{"compound": "KGa3", "space_group": "F222", "system": "Al_Ga (5-fold site), 1 out of 18", "method": "DFT (LDA)", "theoretical largest energy gap near the Fermi level [eV]": 0.288, "theoretical occupied-unoccupied gap [eV]": 0.288}
{"compound": "In4Al3Sb7", "space_group": "Imm2", "system": "neutral v_In (site 1 of 2), pure-element reservoirs, 28-atom supercell", "method": "hybrid DFT (HSE06)", "remark": "doubtful: it includes the strain energy of another functional's geometry", "formation energy [eV]": 3.46}
{"compound": "TiAu2(101) slab", "space_group": "I4/mmm", "system": "6.3 Å thin film", "method": "DFT (r2SCAN)", "average DOS within approximately ±0.2 eV of the Fermi level [states/eV per atom]": 0.730, "DOS spin polarization near EF [%]": 27.16, "maximum local spin moment [μB]": 0.830}
{"compound": "Cs2Rb2OBr2", "space_group": "I4/mmm", "system": "Cl_O, 1 out of 5", "method": "DFT (r2SCAN)", "ΔE_sub [eV]": -0.04}
{"compound": "Co3Ga2Al", "space_group": "P4/mmm", "system": "neutral N interstitial, 24-atom cell", "method": "DFT (PBEsol)", "average DOS within approximately ±0.4 eV of the Fermi level [states/eV per atom]": 0.558, "DOS spin polarization near EF [%]": 9.18, "total spin magnetic moment of the cell [μB]": 3.975, "maximum local spin moment [μB]": 0.593}
{"compound": "Pd6Au5Ag(001) slab", "space_group": "P2/m", "system": "6.9 Å thin film", "method": "EAM (force field)", "γ_surf [J/m²]": 1.26}
{"compound": "Zr2SSeTe2", "space_group": "Pm", "system": "sheet, 3 layers", "method": "rVV10", "average DOS within approximately ±0.2 eV of the Fermi level [states/eV per atom]": 0.209}
{"compound": "AlGaN2", "space_group": "P3m1", "method": "HSE06@PBE", "theoretical lowest direct band-gap energy E_dir [eV]": 4.093}
{"compound": "CuO", "space_group": "P4_2/mmc", "method": "DFT (r2SCAN)", "mean atomic volume [Å^3/atom]": 10.7, "lab value": "CuO (C2/c): volume 10.11 Å³/atom (diffraction)"}
{"compound": "NpS(001) slab", "space_group": "Fm-3m", "system": "10.8 Å thin film", "method": "DFT (r2SCAN)", "E_vac − EF [eV]": 2.52}
{"compound": "ZrNi4In", "space_group": "F-43m", "system": "Ga_In, 1 out of 4", "method": "DFT (r2SCAN)", "average DOS within approximately ±0.4 eV of the Fermi level [states/eV per atom]": 0.793}
{"compound": "Ta4W5(10-10) slab", "space_group": "P-3m1", "system": "15.7 Å thin film", "method": "SOGGA", "average DOS within approximately ±0.2 eV of the Fermi level [states/eV per atom]": 0.831}
{"compound": "RbK2SnSb3(010) slab", "space_group": "Cm", "system": "4.3 Å thin film", "method": "hybrid DFT (HSE06)", "theoretical bandgap energy [eV]": 0.62}
{"compound": "HfZr2MoC4(11-20) slab", "space_group": "R3m", "system": "4.8 Å thin film", "method": "r2SCAN+SOC", "remark": "doubtful: it includes the strain energy of another functional's geometry", "γ_surf [J/m²]": 3.33}
{"compound": "ScPdP", "space_group": "P-62m", "system": "(10-10) surface, 5.7 Å film", "method": "DFT (r2SCAN)", "E_vac − EF [eV]": 3.25}
{"compound": "Au2Ag8In(001) slab", "space_group": "C2/m", "system": "18.7 Å thin film", "method": "DFT (PBEsol)", "γ_surf [J/m²]": 1.27}
{"compound": "Mo3Sb", "space_group": "Pm-3n", "method": "HSE12s", "theoretical bandgap energy [eV]": 0.00}
{"compound": "CeSi", "space_group": "Pnma", "method": "DFT (PBEsol)", "magnetic moment [μB/atom]": 0.26, "lab value": "saturation moment per atom 0.875 μB (orthorhombic FeB-type, single crystal)"}
{"compound": "TaPt4", "space_group": "I4/m", "method": "DFT (r2SCAN)", "mean atomic volume [Å^3/atom]": 15.6}
{"compound": "CaPtH4", "space_group": "Immm", "method": "DFT (PBEsol)", "bulk modulus K [GPa]": 50}
{"compound": "InAuCuBi", "space_group": "P3m1", "method": "r2SCAN-L", "average DOS within approximately ±0.4 eV of the Fermi level [states/eV per atom]": 0.375}
{"compound": "Heusler CeCu2In(110) slab", "system": "7.0 Å thin film", "method": "DFT (r2SCAN)", "remark": "doubtful: it includes the strain energy of another functional's geometry", "γ_surf [J/m²]": 1.22}
{"compound": "Ca2Zn3Ga4Sn", "space_group": "P-4m2", "system": "neutral Zn vacancy (5-fold site), 30-atom cell", "method": "hybrid DFT (HSE06)", "average DOS within approximately ±0.4 eV of the Fermi level [states/eV per atom]": 0.264}
{"compound": "Pd2Au5Ag2", "system": "(001)-oriented film, roughly 8 angstroms thick, using the ordered phase's crystallographic axes, outermost gold atoms replaced by copper", "method": "DFT (r2SCAN)", "E_vac − EF [eV]": 4.37}